Calculated properties

* Ta2ZrN3 (Ima2), on the lattice of Ta2NbN3: HSE12s calculated VBM–CBM gap 0.0 eV
* GaN (P4_2/mnm): DFT (LDA) formation energy per atom -0.7 eV atom⁻¹; vs observed: GaN (P63mc): formation enthalpy -130 kJ/mol, or -0.67 eV per atom (a quantity whose measured values have been debated)
* full-Heusler TiCo2Ge, +1% isotropic strain within the (110) plane: vdW-DF-cx total magnetic moment per atom 0.4 Bohr magnetons per atom; vs observed: unstrained TiCo2Ge (L2_1, Fm-3m): saturation moment per atom 0.485 μB
* HfReB2 (Amm2): DFT-PBEsol B_0 281 GPa